Simulation summary

zinc telluride [P4₂/mnm] by hybrid DFT (HSE06) => theoretical band gap Eg 2.33 eV [observed: ZnTe (cubic, F-43m): band gap = 2.26 eV (300 K)]
Nb₂MoAu intermetallic [Fm-3m] by PBEsol+SOC => density of electronic states g(E) within roughly 0.2 eV on either side of the Fermi level 0.972 states/eV per atom, mean Fermi velocity ⟨vF⟩ 3.232 10⁵ m/s
cadmium aluminum bismuth oxide Cd₂AlBiO₆ [R3] by DFT (PBEsol) (remark: doubtful) => directionally averaged hole effective mass (harmonic mean) 2.513 m_e
strontium telluride [P6₃/mmc] by rMGGAC => theoretical minimum direct energy gap 2.890 eV [observed: SrTe (Fm-3m): smallest direct gap = 3.6 eV (optical spectroscopy)]
PInO₃ [Cmc2₁] by r2SCAN+D3(BJ)-ATM => average electron effective mass 0.49 m_e
ScInAuAl [Pmmm], on the lattice of ScInGaAl by hybrid DFT (HSE06) => theoretical band gap Eg 0.00 eV
InAl₃N₂As₂ [P3m1], +1% (11-20) biaxial strain by DFT (PBEsol) (remark: doubtful) => room-temperature resistivity 58.3 μΩ cm
Mg₄NiRh intermetallic [Cmmm], -3% (010) biaxial strain by DFT (PBEsol) => theoretical band gap Eg 0.00 eV
CaYPt₂Cd intermetallic [C2] by DFT (r2SCAN) => atomic volume 21.9 Å^3/atom
La₂Sc₃P₄As [Imm2] by CHGNet 0.3.0 (machine-learned potential) => atomic volume 22.9 Å^3/atom
CaPdAlSi2 [I-4m2], +1.2% biaxial strain in the (100) plane by hybrid DFT (HSE06) => atomic volume 17.9 Å^3/atom
hexagonal close-packed nickel by r2SCAN+SOC => theoretical band gap Eg 0.00 eV [observed: Ni (Fm-3m): band gap = 0 eV (a metal, no gap)]
tungsten diphosphide [C2/m] by HISS => theoretical band gap Eg 0.00 eV [observed: WP2 (Cmc21): band gap = 0 eV (a metal, no gap)]
rubidium silver fluoride RbAgF₂ [R-3m] by DFT (r2SCAN) => theoretical band gap Eg 3.00 eV
MgZn₃Ge₂O₈ [R-3m] by rigid-ion Morse (force field) => atomic volume 10.1 Å^3/atom
Ti₆HfNb₂In₃ intermetallic [Cmmm] by TM => formation enthalpy -0.16 eV atom⁻¹